Calculated properties

| crystal | space group | system | theory | remark | highest phonon wavenumber at q = 0 (without LO–TO splitting) [cm⁻¹] | experiment |
|---|---|---|---|---|---|---|
| ScPb₂SbO₆ | No. 123 | - | PBE | without LO-TO splitting | 743 | - |
| low cristobalite (silica) | - | [100] axis strained uniaxially by +2.4% | PBEsol | without LO-TO splitting | 1198 | unstrained SiO2 (P41212): highest zone-centre phonon 1196 cm⁻¹ (powder, infrared spectroscopy) |